Nb2Mo3 (I4/mmm) was studied in LDA, where its calculated band gap equals 0.0 eV.
Y₂VPO₈ (No. 119) was studied in HLE16, where its calculated band gap equals 2.8 eV.
Within HSE06, HfTiSi₂O₈ (No. 119) is found to have a calculated band gap of 4.2 eV.
InAlGa2TeSe3 (Cm) (+1.6% biaxial strain in the (100) plane, other dimensions held) was studied in rVV10, where its calculated band gap equals 0.2 eV.
the barium lutetium copper selenide BaLuCuSe₃ (No. 63) was studied in HSE06, where its calculated band gap equals 1.8 eV.
the sodium lithium beryllium phosphide NaLiBe₂P₂ (No. 164) was studied in PBEsol, where its calculated band gap equals 1.4 eV.
the magnesium cadmium mercury selenide Mg₂CdHgSe₄ (No. 82) was studied in HISS+SOC, where its calculated band gap equals 2.3 eV.
Within revPBE0, ordered CdS₀.₆Te₀.₄ (No. 119) (-2.25% axial strain in the [001] direction) is found to have a calculated band gap of 2.2 eV. Experiment gives CdS0.6Te0.4 (alloy) an optical gap of 1.54 eV (film, direct allowed transition, Tauc plot).
Within DD-r²SCANH, SrZnO2 (Pnma) (at 4 GPa) is found to have a calculated band gap of 5.2 eV. When SrZnO2 (Pnma) is measured, the band gap is 3.95 eV (nanostructure, optical absorption edge).
the potassium hafnium tungsten oxide K₂HfWO₆ (No. 225) was studied in HSE06, where its calculated band gap equals 3.5 eV.
Ti₆IrBi intermetallic (No. 200) (under biaxial strain of +1.5% in the (001) plane) was studied in r²SCAN, where its calculated band gap equals 0.0 eV.
In₂Al₂P₃Sb (No. 160) (under biaxial strain of +2% in the (11-20) plane) was studied in HISS, where its calculated band gap equals 1.2 eV.
Within r²SCAN, Li₂Zn₂AsP (No. 8) is found to have a calculated band gap of 1.4 eV.
Na3TaSe4 (I-42m) (at 1.5 GPa) was studied in r²SCAN, where its calculated band gap equals 2.6 eV.
TiIrGeSi (No. 65) was studied in HSE06 (remark: doubtful: it relaxed to a cell whose proportions differ from the given one's by over 8%), where its calculated band gap equals 0.0 eV.
the aluminum sulfide Al₂S₃ (No. 9) was studied in HSE06, where its calculated band gap equals 3.7 eV. In experiments on Al2S3 (α, P61), the band gap is 4.1 eV (300 K).
YPd6Si (P4/mmm) was studied in optB88-vdW, where its calculated band gap equals 0.0 eV.
Cu4TiTe2S2 (Fmm2) was studied in HISS, where its calculated band gap equals 1.7 eV.
Within LDA, Ga3P2As (P3m1) (+3% biaxial strain in the (0001) plane) is found to have a calculated band gap of 0.6 eV.
Within HISS, In2GeTe (I-42d) (+1.6% biaxial strain in the (001) plane) is found to have a calculated band gap of 0.7 eV.
Within GW (G₀W₀@HSE06), the barium lanthanum tantalum oxide Ba₂LaTaO₆ (No. 12) (under biaxial strain of -2% in the (001) plane) is found to have a calculated band gap of 5.4 eV.
Ga₃AlNAs₃ (No. 25) (lattice fixed to that of Ga₃AlNP₃) was studied in GW (G₀W₀@HSE06), where its calculated band gap equals 1.3 eV.
tetragonal zircon BiVO₄ (No. 141) (under biaxial strain of +0.8% in the (001) plane) was studied in HSE06, where its calculated band gap equals 3.8 eV.
Within DD-PBE0, the potassium sodium zinc arsenide KNaZn₂As₂ (No. 164) is found to have a calculated band gap of 0.8 eV.
Within HSE06, the lutetium gold silicide LuAu₂Si₂ (No. 139) is found to have a calculated band gap of 0.0 eV.
Within HISS, the silver aluminum sulfide AgAlS₂ (No. 156) (under biaxial strain of -1.5% in the (0001) plane) is found to have a calculated band gap of 3.3 eV. In experiments on unstrained AgAlS2 (chalcopyrite, I-42d), the band gap is 3.13 eV.
Within PBEsol, the silver mercury indium sulfide AgHg₂InS₄ (No. 121) (+2% axial strain in the [001] direction) is found to have a calculated band gap of 0.0 eV.
chalcopyrite MgSiAs₂ (under biaxial strain of +0.8% in the (100) plane) was studied in DD-r²SCANH, where its calculated band gap equals 2.0 eV. In experiments on unstrained MgSiAs2 (I-42d), the band gap is 1.83 eV.
Within HSE12s+SOC, TiTaWAl intermetallic (No. 99) is found to have a calculated band gap of 0.0 eV.
the lead sulfide Pb₂S₃ (No. 166) (lattice fixed to that of Sn₂S₃) was studied in r²SCAN+rVV10+SOC, where its calculated band gap equals 0.0 eV.
stannite-type Cu₂ZnSiTe₄ (+1.5% axial strain in the [110] direction) was studied in PBEsol+U, where its calculated band gap equals 0.3 eV. Experiment gives unstrained Cu2ZnSiTe4 (tetragonal, I-42m) a band gap of 1.47 eV.
Within AM05, Nb2WMo9 (Immm) is found to have a calculated band gap of 0.0 eV.